First-principles data

Q: What does HSE06+D3(BJ) give for WRe2S5Te (space group Cm)?
A: The E_form is -0.54 eV atom⁻¹.

Task: estimate the r²SCAN+D3(BJ) result for Ti2ZrS4Se2 (space group P3m1) ((0001) biaxial strain, ε_∥ = +1%, ε_⊥ = 0).
Answer: strain energy 2.021 meV/atom and average in-plane stress (tensile positive) 1.568 GPa

Task: estimate the MACE-MPA-0 (machine-learned potential) result for calcium hafnate (CaHfO3) (space group Cmcm).
Answer: mean atomic volume 12.7 A^3/atom

Q: What does r²SCAN+D3(BJ)-ATM give for wurtzite GaP (space group P63mc) (+1.5% biaxial strain in the (10-10) plane)?
A: The strain energy is 5.513 meV/atom and the average in-plane stress (tensile positive) is 2.876 GPa.

Experimentally, RuSi (P213) has a band gap of 0.31 eV (activated resistivity).
Task: estimate the HSE06 result for ruthenium monosilicide (RuSi) (space group P4/nmm).
Answer: theoretical band gap 0.00 eV

Q: What does PBEsol+DMFT give for FeCu4S4 (space group I-42m) (+3% uniaxial deformation along [001])?
A: The theoretical band gap is 0.00 eV.

Q: What does BEEF-vdW give for Mn2FeGa (space group P4/mmm)?
A: The theoretical band gap is 0.00 eV.

Experimentally, MgLa2TiO6 (complex perovskite, P21/c) has a static permittivity of 27.6 (at microwave frequency).
Task: estimate the r²SCAN+D3(BJ) result for MgLa2TiO6 (space group C2/m).
Answer: total (electronic + ionic) dielectric constant 33.4

Q: What does LDA give for zinc telluride (ZnTe) (space group P6_422) (biaxial ε_∥ = -1.2%, (11-20) plane)?
A: The lowest optical phonon frequency at Γ (imaginary shown as negative) is 44.32 1/cm.

Task: estimate the HSE06 result for Sr3Ca3GeO8 (space group C2/m).
Answer: theoretical lowest direct bandgap 3.712 eV

In the lab, unstrained IrSb3 (Im-3) shows a thermal conductivity of 8.91 W/(m K) (300 K). In the lab, unstrained IrSb3 (skutterudite, Im-3) shows a thermal conductivity of 16 W/(m K) (approximate value) and a thermal conductivity of 16 W/(m K) (298 K, lattice part).
Q: What does PET-MAD-S 1.6 (machine-learned potential) give for skutterudite iridium triantimonide (biaxial ε_∥ = -0.8%, (111) plane)?
A: The orientation-averaged phonon thermal conductivity at 300 K is 13.68 W m⁻¹ K⁻¹, the lattice thermal conductivity κ_⊥ (normal to c) at 300 K is 13.69 W m⁻¹ K⁻¹, the c-axis component of the lattice thermal conductivity tensor at 300 K is 13.67 W m⁻¹ K⁻¹ and the isotopically pure lattice thermal conductivity κ_pure at 300 K, averaged over x, y and z is 13.79 W m⁻¹ K⁻¹.

Task: estimate the HSE06 result for Ba4PtP (space group P2/m).
Answer: E_form -0.81 eV atom⁻¹

Task: estimate the PBEsol result for strontium nitride hydride (Sr2NH) (space group P-3m1).
Answer: theoretical lowest direct bandgap 1.806 eV

Q: What does HSE06 give for TiTaCu (space group P4/nmm)?
A: The lowest optical phonon frequency at Γ (imaginary shown as negative) is 102.3 1/cm.

Task: estimate the SevenNet-l3i5 (machine-learned potential) result for Co2RhNi3Mg6 (space group Immm).
Answer: bulk modulus 100 GPa

Task: estimate the HSE06 result for Ca3CoO6 (space group C2/m).
Answer: net magnetization 0.30 μB per atom

Task: estimate the r²SCAN+D3(BJ) result for CuInSO (space group C2/m).
Answer: mean atomic volume 17.2 A^3/atom

Task: estimate the PET-OMAD-S (machine-learned potential) result for SrCa4CdS6 (space group C2/m).
Answer: lowest optical phonon frequency at Γ (imaginary shown as negative) 64.98 1/cm

Q: What does r²SCAN+SOC give for LaYPd2 (space group Fm-3m)?
A: The mean atomic volume is 23.1 A^3/atom.

Q: What does PBEsol give for CoPt8 (space group I4/mmm) (under 5 GPa) (remark: doubtful: two programs disagree under PBEsol)?
A: The net magnetization is 0.43 μB per atom.

Q: What does GFN1-xTB (tight binding) give for Ga5NAs4 (space group I-4)?
A: The lowest optical phonon frequency at Γ (imaginary shown as negative) is 74.65 1/cm.

Q: What does MACE-MPA-0 (machine-learned potential) give for Gd3ZrO (space group P-4m2)?
A: The Hill shear modulus is 44.82 GPa, the Hill-averaged Young's modulus is 114.0 GPa, the ν (Hill average) is 0.271, the v_L (polycrystal) is 4.159 km/s, the v_t (polycrystal) is 2.330 km/s and the Debye temperature (elastic) is 270.4 K.

Task: estimate the PBEsol result for Mg4AgCu (space group I422).
Answer: bulk resistivity at room temperature 4.7 μΩ-cm

Q: What does PBEsol give for Rb3NbSeTe3 (space group R3m) (-2.4% biaxial strain in the (0001) plane) (remark: doubtful)?
A: The direction-averaged optical dielectric constant is 5.407 and the mean long-wavelength refractive index is 2.325.

Task: estimate the PBEsol result for ordered Ru2NiAl2.5Ga0.5 (space group I4/mmm).
Answer: mean atomic volume 12.8 A^3/atom

Task: estimate the r2SCAN result for ordered Mg0.2Zn0.8S0.6Se0.4 (space group R3m).
Answer: theoretical lowest direct bandgap 2.154 eV

Q: What does vdW-DF3-opt1 give for VPd (space group P2/m) (remark: doubtful: the cells may differ in a second way, such as a distortion that only some of them made, so their differences needn't come from the stated change)?
A: The DOS within ~0.4 eV of E_F is 1.015 states/eV per atom.

Task: estimate the AM05 result for Ta5Al (space group Cmmm) (remark: doubtful: it includes the strain energy of another functional's geometry).
Answer: E_form -0.05 eV atom⁻¹

Task: estimate the B1WC result for Ga3AlPSb3 (space group Cm) (+2% biaxial strain in the (010) plane).
Answer: theoretical band gap 0.59 eV

Task: estimate the LDA+SOC result for CaYS2 (space group P63/mmc).
Answer: DOS within ~0.2 eV of E_F 0.355 states/eV per atom

Q: What does PBEsol give for ordered In2.5Ga0.5S4 (space group I-4) (under 4 GPa) (remark: without LO-TO splitting)?
A: The highest-frequency Γ mode without LO–TO splitting is 308 1/cm.

Task: estimate the PBEsol result for ordered Hf0.75Ti0.25O2 (space group P-43m).
Answer: bulk modulus 241 GPa